RPBE run on (10-12)-oriented hexagonal RhB surface (remark: on (10−12), nearest to B and Rh) finished: DFT-RPBE H2O dissociation barrier starting from the gas-phase molecule = 0.34 eV, dissociation barrier of adsorbed H2O (RPBE) = 0.58 eV, E_TS for H2O dissociation in RPBE = 0.34 eV, E_ads(dissociated H2O, adjacent fragments, RPBE) = -0.60 eV
r2SCAN run on trigonal Cu2Ni7 in P-31m finished: elongation of the equilibrium crystal shape = 1, Wulff shape flatness = 1.01, area-averaged γ of the equilibrium crystal shape (ECS) = 2.097 J m⁻², 5 nm particle formation energy = 0.219 eV atom⁻¹, sphericity of the Wulff shape = 0.93
r2SCAN run on orthorhombic SnZn2GeN4 in Pmn2_1 finished: D_calc = 6.34 g/cm3, decomposition energy (negative if stable) = 11 meV/atom, cohesive energy per atom = 3.83 eV atom⁻¹
r2SCAN run on monoclinic HgAg4Si2S7 in Cc finished: formation enthalpy = -0.44 eV atom⁻¹
r2SCAN+rVV10 run on B2 IrSc finished: formation enthalpy = -1.10 eV atom⁻¹ [experiment: formation enthalpy -180 kJ/mol (give or take 0.031, by direct synthesis calorimetry)]
RPBE run on (201)-oriented cubic PtPbTe surface in P2_13 finished: OH adsorption energy using the revised PBE functional of Hammer, Hansen and Nørskov = 0.22 eV, OOH adsorption energy using the revised PBE functional of Hammer, Hansen and Nørskov = 3.50 eV, difference in adsorption energies ΔΔE_ads(OH − OOH) at the RPBE level = -3.276 eV
r2SCAN run on tetragonal Pt6ZrMg in P4/mmm finished: B_0 = 222 GPa
r2SCAN0 run on BaHfSi3O9 in P-6c2 finished: calculated energy gap = 7.54 eV
r2SCAN run on CuIn3 in P21/m, (10-2) surface finished: surface energy per unit area = 0.48 J m⁻²
r2SCAN run on hexagonal InGaO3 in P63/mmc finished: D_calc = 6.71 g/cm3, decomposition energy (negative if stable) = -2 meV/atom, cohesive energy per atom = 4.72 eV atom⁻¹
HSE06 run on monoclinic In5AgTe8 in C2 finished: calculated energy gap = 0.89 eV [experiment: In5AgTe8 (alloy, I-42m): band gap 0.99 eV (UV-vis absorption)]
r2SCAN run on Ca2BiO2(AsO4) in Cmc21, (221) surface finished: surface energy per unit area = 0.76 J m⁻²
r2SCANh run on CaBe15Se8S8 in Fmm2 finished: net spin moment = 0.00 Bohr magnetons per atom
r2SCAN+rVV10 run on (221)-oriented tetragonal ScB4 surface in P4/mbm finished: surface energy per unit area = 1.89 J m⁻²
PBEsol run on monoclinic Re3RbAs2 in C2/m finished: D_calc = 10.62 g/cm3, decomposition energy (negative if stable) = 12 meV/atom, density of states at the Fermi level = 0.35 per eV per atom
HSE06 run on åkermanite (MgCa2Si2O7) finished: net spin moment = 0.00 Bohr magnetons per atom
r2SCAN run on TiO2(B) in C2/m finished: B_0 = 199 GPa [experiment: TiO2 (rutile, P42/mnm): bulk modulus 216 GPa]
r2SCAN+U run on orthorhombic CaVO3 in Pnma finished: O vacancy formation energy E_vac at the surface = 4.69 eV
HSE06 run on orthorhombic AlGa2N3 in Cmc2_1 finished: calculated lowest direct bandgap = 4.06 eV [experiment: AlGa2N3 (alloy, P63mc): band gap 4.09 eV (film, photoluminescence peak)]
the study of adsorption in HSE06 (starting from r2SCAN's structures) run on KFeF4 in Cmcm, (010) surface finished: CO adsorption energy (HSE06) = -0.10 eV
r2SCAN run on (10-2)-oriented monoclinic TlRb3O3 surface in P2_1/c finished: surface energy per unit area = 0.36 J m⁻²
r2SCAN+rVV10 run on hexagonal ordered InSe0.75S0.25 in P6_3/mmc finished: D_calc = 5.25 g/cm3, decomposition energy (negative if stable) = 6 meV/atom, cohesive energy per atom = 3.38 eV atom⁻¹
r2SCAN+rVV10 run on orthorhombic PbGeS2 in Pmc2_1 finished: formation enthalpy = -0.48 eV atom⁻¹
r2SCAN run on monoclinic YSb3Se6 in P2_1/m finished: volume = 28.8 Å³ per atom
r2SCAN run on perovskite InBiO3 in Pna2_1 finished: net spin moment = 0.00 Bohr magnetons per atom
r2SCAN+rVV10 run on monoclinic V3S4 in C2/m finished: formation enthalpy = -1.32 eV atom⁻¹
r2SCAN+rVV10 run on (230)-oriented orthorhombic SnCdLi2S4 surface in Pmn2_1 finished: surface energy per unit area = 0.43 J m⁻²
derived from a search for surface states (r2SCAN) run on tetragonal CdMgGe2P4 in I-4 (remark: may differ on a face or cut of like energy) finished: semilocal E_g(surface)/E_g(bulk) = 60 %
RPBE run on (011)-oriented orthorhombic Sn4Cu4Dy3 surface in Immm finished: C adsorption energy (RPBE) = 3.15 eV
r2SCAN+rVV10 run on monoclinic NbCoO4 in C2/m finished: G = 80 GPa, Young's modulus (Y) = 212 GPa
RPA, on RPBE's structures run on (001)-oriented orthorhombic CuNiEr2 surface in Amm2 finished: adsorption energy of CO in the random phase approximation = -1.77 eV
r2SCAN+rVV10 run on Li6Mg in R-3 finished: B_0 = 16 GPa